Simulation summary

tetragonal Pd4Ag3 [I4/mmm], fixed Au4Ag3 cell by DFT-r2SCAN -> lowest optical phonon at the zone centre (negative if imaginary) 39.63 cm⁻¹
trigonal Ca2CdO3 [P-3m1] by DD-RSH-CAM -> computed smallest direct gap 5.159 eV
BaAuSi2Ge [I4mm] by OFR2 -> formation energy -0.42 eV/atom
CuZnSn2O6 [R3] by DFT-PBEsol (remark: doubtful: the cell is unstable against strain in DFT) -> elastic constant C11 251.9 GPa, elastic constant C12 187.2 GPa, elastic constant C13 105.9 GPa, elastic constant C33 212.3 GPa, elastic constant C44 -30.13 GPa
cubic titanium disulfide, -2.25% (110) biaxial strain by DFT-r2SCAN -> volume 19.1 Å³/atom; vs expt.: unstrained TiS2 (C2/m): volume = 39.12 Å³/atom (diffraction)
SrMgSi4 [P6/mmm] by DFT-PBEsol -> density of states within about 0.2 eV of the Fermi level 0.463 states/eV per atom, Drude plasma energy (mean over directions) 6.504 eV, Drude plasma energy (in the basal plane) 7.308 eV, Drude plasma energy (along c) 4.485 eV, resistivity times mean free path, ρλ (mean over directions) 10.27 10⁻¹⁶ Ω m², resistivity times mean free path, ρλ (in the basal plane) 8.400 10⁻¹⁶ Ω m²
tetragonal magnesium molybdate [I41/amd] by DFT-HSE06 (remark: doubtful: it includes the strain energy of another functional's geometry) -> energy relative to the Cmcm structure 83.86 meV/atom
cubic Sr3NF3 [Pm-3m] by DFT-r2SCAN -> volume 19.5 Å³/atom